Simulation summary

At the DFT (r2SCAN) level, Bi4Ta2O11 (bismuth tantalum oxide) (space group P-1) shows a calculated smallest direct band-gap energy Eg,dir of 3.31 eV. At the hybrid DFT (HSE06) level, Ni7GeC32O32 (space group R3) shows a calculated smallest direct band-gap energy Eg,dir of 3.56 eV. As measured, InAs (wurtzite, P63mc) has a band gap of 0.48 eV (nanostructure, 10 K, polarized photocurrent spectroscopy) and a band gap of 0.44 eV (nanostructure, 300 K, polarized photocurrent spectroscopy). As measured, InAs (zincblende, F-43m) has a density of 5.67 g/cm³ (300 K). According to HSE06+D3, wurtzite InAs has a calculated smallest direct band-gap energy Eg,dir of 0.65 eV, a calculated Eg (with SOC) of 0.52 eV, a ρ of 5.76 g/cm3 and an energy relative to the most stable decomposition products of 9 meV per atom. As measured, Ag2CdSiS4 (Pmn21) has a band gap of 2.56 eV (powder, diffuse reflectance). According to hybrid DFT (HSE06), Ag2CdSiS4 (space group Pmn21) has a calculated smallest direct band-gap energy Eg,dir of 2.23 eV and a calculated Eg (with SOC) of 2.23 eV. According to hybrid DFT (HSE06), Bi3AlO6 (bismuth aluminum oxide) (space group Cmc21) has a calculated smallest direct band-gap energy Eg,dir of 4.18 eV, a calculated Eg (with SOC) of 3.28 eV, a ρ of 8.05 g/cm3 and an energy relative to the most stable decomposition products of 89 meV per atom. According to hybrid DFT (HSE06), Bi3GaS6 (bismuth gallium sulfide) (space group Cmc21) has a calculated smallest direct band-gap energy Eg,dir of 2.29 eV and a calculated Eg (with SOC) of 1.51 eV. According to hybrid DFT (HSE06), Ag2MgGeTe4 (space group I-4) has a calculated smallest direct band-gap energy Eg,dir of 1.12 eV and a calculated Eg (with SOC) of 0.90 eV. At the hybrid DFT (HSE06) level, HfB2O5 (space group P21/c) shows a calculated smallest direct band-gap energy Eg,dir of 6.42 eV. When Ca2Al2O5 (Ima2) is measured, the density is 3480 kg/m³ (orthorhombic, prepared at 2500 MPa, X-ray density). At the hybrid DFT (HSE06) level, brownmillerite-type Ca2Al2O5 shows a calculated smallest direct band-gap energy Eg,dir of 5.34 eV, a ρ of 3.50 g/cm3 and an energy relative to the most stable decomposition products of 13 meV per atom. At the hybrid DFT (HSE06) level, In5P3Te3 (space group Pmm2) shows a calculated smallest direct band-gap energy Eg,dir of 0.31 eV and a calculated Eg (with SOC) of 0.29 eV. At the hybrid DFT (HSE06) level, Ba6SrZr(BO3)6 (space group R-3) shows a calculated smallest direct band-gap energy Eg,dir of 5.93 eV. Experiment gives ZnAl2Te4 (I-4) a density of 4.95 g/cm³ (defect chalcopyrite, structure uncertain). According to hybrid DFT (HSE06), defect chalcopyrite ZnAl2Te4 has a calculated smallest direct band-gap energy Eg,dir of 2.53 eV, a ρ of 4.80 g/cm3 and an energy relative to the most stable decomposition products of -10 meV per atom. In experiments on MgCr2O4 (Fd-3m), the optical gap is 1.95 eV (nanostructure, diffuse reflectance). According to hybrid DFT (HSE06), magnesiochromite (MgCr2O4) has a calculated smallest direct band-gap energy Eg,dir of 4.77 eV. At the hybrid DFT (HSE06) level, Cu3Mo2O9 (copper molybdenum oxide) (space group P-1) shows a calculated smallest direct band-gap energy Eg,dir of 3.58 eV, a ρ of 4.43 g/cm3 and an energy relative to the most stable decomposition products of -9 meV per atom. Experimentally, RuGa2 (Fddd) has a band gap of 0.42 eV. According to hybrid DFT (HSE06), RuGa2 (space group Fddd) has a calculated smallest direct band-gap energy Eg,dir of 1.50 eV and a calculated Eg (with SOC) of 0.58 eV. According to hybrid DFT (HSE06), In2SnI8 (indium tin iodide) (space group C2/m) has a calculated smallest direct band-gap energy Eg,dir of 2.48 eV. At the hybrid DFT (HSE06) level, TbScS3 (space group Pnma) (remark: 4f levels left out) shows a calculated smallest direct band-gap energy Eg,dir of 2.94 eV and a calculated Eg (with SOC) of 2.73 eV. According to hybrid DFT (HSE06), MgGa(HAsO4)(AsO4)·2H2O (space group P21) has a calculated smallest direct band-gap energy Eg,dir of 5.27 eV. Experimentally, Ca3CoMnO6 (R-3c) has a band gap of 1.73 eV (film, UV-visible absorption). At the r²SCAN+U+rVV10 level, Ca3CoMnO6 (calcium cobalt manganese oxide) (space group C2/c) shows a calculated smallest direct band-gap energy Eg,dir of 2.61 eV. As measured, ZrGeTe4 (Cmc21) has a band gap of 0.5 eV (photoresponse onset). According to HSE06+D3, ZrGeTe4 (space group Cmc21) has a calculated smallest direct band-gap energy Eg,dir of 0.64 eV, a calculated Eg (with SOC) of 0.43 eV, a ρ of 6.85 g/cm3 and an energy relative to the most stable decomposition products of -19 meV per atom. At the hybrid DFT (HSE06) level, CdZnSn2Sb4 (cadmium zinc tin antimonide) (space group I-4) shows a calculated smallest direct band-gap energy Eg,dir of 0.36 eV. According to r²SCAN+D4, Ta2Mo2O11 (space group R-3m) has a calculated smallest direct band-gap energy Eg,dir of 3.11 eV. Measurements on ZnGeN2 (Pna21) find a band gap of 3.4 eV (beta-NaFeO2-type orthorhombic, powder, UV-vis diffuse reflectance). At the hybrid DFT (HSE06) level, beta-NaFeO2-type ZnGeN2 shows a calculated smallest direct band-gap energy Eg,dir of 3.28 eV, a ρ of 6.06 g/cm3 and an energy relative to the most stable decomposition products of -201 meV per atom. Experimentally, ZrSe3 (P21/m) has a band gap of 1.1 eV (single crystal, 295 K, optical absorption). At the HSE06+D3 level, ZrSe3 (zirconium selenide) (space group P21/m) shows a calculated smallest direct band-gap energy Eg,dir of 1.09 eV, a calculated Eg (with SOC) of 0.62 eV, a ρ of 6.07 g/cm3 and an energy relative to the most stable decomposition products of -101 meV per atom. According to HSEsol, Hf3SnO8 (hafnium tin oxide) (space group P2) has a calculated smallest direct band-gap energy Eg,dir of 5.71 eV, a ρ of 9.10 g/cm3 and an energy relative to the most stable decomposition products of 44 meV per atom. Measurements on LaGaO3 (Pnma) find a band gap of 4.4 eV. Measurements on LaGaO3 (perovskite, Pnma) find a density of 7.208 g/cm³ (from unit-cell volume). At the hybrid DFT (HSE06) level, rhombohedral perovskite LaGaO3 shows a calculated smallest direct band-gap energy Eg,dir of 5.63 eV, a ρ of 7.26 g/cm3 and an energy relative to the most stable decomposition products of 17 meV per atom. At the hybrid DFT (HSE06) level, Ti2ON2 (space group Cmc21) shows a calculated smallest direct band-gap energy Eg,dir of 3.34 eV. At the hybrid DFT (HSE06) level, Sr2Al2O5 (strontium aluminum oxide) (space group Ima2) shows a calculated smallest direct band-gap energy Eg,dir of 4.70 eV, a ρ of 4.61 g/cm3 and an energy relative to the most stable decomposition products of 70 meV per atom. At the hybrid DFT (HSE06) level, MgBeSn2P4 (magnesium beryllium tin phosphide) (space group I-4) shows a calculated smallest direct band-gap energy Eg,dir of 1.96 eV, a calculated Eg (with SOC) of 1.86 eV, a ρ of 3.69 g/cm3 and an energy relative to the most stable decomposition products of 36 meV per atom. According to hybrid DFT (HSE06), Ga2AlAs3 (space group I-4m2) has a calculated smallest direct band-gap energy Eg,dir of 1.82 eV and a calculated Eg (with SOC) of 1.71 eV. According to hybrid DFT (HSE06), Tl2Hg5Te8 (space group I-4m2) has a calculated smallest direct band-gap energy Eg,dir of 0.30 eV and a calculated Eg (with SOC) of 0.00 eV. At the PBE0 level, CuF (space group Fm-3m) (no spin) shows a calculated smallest direct band-gap energy Eg,dir of 1.96 eV and a ρ of 5.83 g/cm3.